Calculated properties

## Sn4AgRu (#69), arsenic-for-tin substitution, on 1 of 16 sublattice sites
hybrid DFT (HSE06) results
density of states within about 0.4 eV of the Fermi level: 0.262 states/eV per atom

## Mo2WTa (#44), (010) facet, slab thickness = 6.7 Å
DFT (PBEsol) results
density of states within about 0.2 eV of the Fermi level: 0.987 states/eV per atom

## stibnite (antimony(III) sulfide)
r2SCAN+D3(BJ) results
lattice constant a: 11.44 Å
lattice constant b: 3.834 Å
lattice constant c: 11.16 Å
density: 4.610 g/cm³
mean distance to the nearest neighbour: 2.506 Å
mean distance from Sb to its 3 nearest neighbours: 2.571 Å
experiment: a = 11.334 Å (powder XRD, on the paper's own axes), density 4.63 g/cm³ (stibnite, calculated from X-ray cell)

## InHgPSe (#160), (11-20) facet, slab thickness = 12.6 Å
WC results
electron affinity: 4.37 eV